First-principles data

mBJ predicts that SiGe2N4 (P2_1/m) (biaxially strained by +3% in the (010) plane) has a computed band gap of 3.48 eV.

rSCAN predicts that PdPtNi2 (P4mm) has a magnetic moment per atom of 0.53 μB per atom.

MACE-MPA-0 (machine-learned potential) gives PdCo2 (C2/c) a cell volume per atom of 12.7 Å3/atom.

GFN1-xTB (tight binding) predicts that NbTiS4 (P-6m2) has a near-Fermi-level density of states (DOS, window half-width ≈ 0.2 eV) of 1.034 states/eV per atom.

DFT (LDA) gives ZrNi4As2 (P4_2/mnm) (biaxially strained by -2% in the (001) plane) a near-Fermi-level density of states (DOS, window half-width ≈ 0.4 eV) of 0.692 states/eV per atom.

PW91 gives MnS (R-3m) a highest spin moment of any atom of 4.081 μB. In experiments on MnS (α, Fm-3m), the ordered moment is 5 μB (for Mn, 4.2 K).

DFT (PBEsol) gives CuGaAl (F-43m) a lowest Γ-point phonon frequency excluding acoustic modes (imaginary reported as negative) of 193.5 1/cm.

DFT (PBEsol) gives altaite (lead monotelluride) (remark: without LO-TO splitting) a top zone-centre optical mode of 45 1/cm. When PbTe (Fm-3m) is measured, the highest zone-centre phonon is 25.81 cm⁻¹ (rocksalt, single crystal, 100 K, inelastic neutron scattering).

DFT (PBE) gives t-hafnium(IV) oxide a computed minimum direct energy gap of 4.661 eV. When HfO2 (phase not stated) is measured, the smallest direct gap is 5.9 eV.

DFT (PBEsol) predicts that Ta3Nb2C5 (R-3m) (ε_[11-20] = -1%, uniaxial) has a computed band gap of 0.00 eV.

DFT (PBEsol) predicts that W3Ru3P2 (Pm) has a ΔE_f of -0.10 eV/atom.

rSCAN predicts that Ti4Ga3Al (Pmmm) (remark: doubtful: it includes the strain energy of another functional's geometry) has a ΔE_f of -0.52 eV/atom.

DFT (PBEsol) gives HfZrO4 (hafnium zirconate) (Cmmm) (ε_[100] = +2%, uniaxial) a maximum first-shell bond length around hafnium of 2.111 Å and a mean lateral strain ε_lat of -0.262 %.

PET-OMAD-S (machine-learned potential) predicts that Ga5AlAs6 (P3m1) (ε_[1-100] = -1.6%, uniaxial) has a cell volume per atom of 22.6 Å3/atom.

hybrid DFT (HSE06) predicts that Cu2O (Pn-3m) has a computed minimum direct energy gap of 2.134 eV. Experiment gives Cu2O (Pn-3m) a band gap of 2.1 eV (298 K).

DFT (PBE) predicts that KCl (muriate of potash) has a hole conductivity effective mass (directional harmonic mean) of 1.639 m₀.

DFT (LDA) predicts that NbTi3Si2Ge2 (Pmmm) (-1.5% uniaxial strain along [001]) has a near-Fermi-level density of states (DOS, window half-width ≈ 0.2 eV) of 0.591 states/eV per atom, a strain energy per atom of 1.416 meV/atom and an applied uniaxial stress (σ > 0 for tension) of -2.093 GPa.

DFT (PBE) predicts that B1 vanadium(IV) carbide (remark: without LO-TO splitting) has a top zone-centre optical mode of 540 1/cm.

PBE+U gives Sr5V2Cr3O14 (P1) a cell parameter a of 5.689 Å, a unit-cell parameter b of 5.698 Å and a lattice constant c of 11.75 Å.

hybrid DFT (HSE06) predicts that HfSiO4 (hafnium(IV) silicate) (F-43m) has a computed band gap of 6.36 eV. In experiments on HfSiO4 (amorphous), the band gap is 6.0 eV.

DFT (PBEsol) predicts that RbCuTiN2 (P-4m2) has a cell volume per atom of 16.4 Å3/atom.

PET-OMat-S (machine-learned potential) gives Ta3NbO10 (Pmm2) (+1.5% uniaxial strain along [001]) a strain energy per atom of 2.216 meV/atom and an applied uniaxial stress (σ > 0 for tension) of 3.692 GPa.

DFT (PBEsol) gives RbH8InN4 (P4/n) (biaxially strained by +1.5% in the (001) plane) a cell parameter a of 7.705 Å, a lattice constant c of 5.359 Å, a calculated density of 2.760 g/cm³, a mean nearest-neighbour distance of 1.245 Å, a minimum first-shell distance around H of 1.028 Å and a maximum first-shell bond length around hydrogen of 1.031 Å.

DFT (LDA) predicts that bct indium metal has a c44 of 12.14 GPa. In experiments on it, the C44 is 6.52 GPa (tetragonal, single crystal).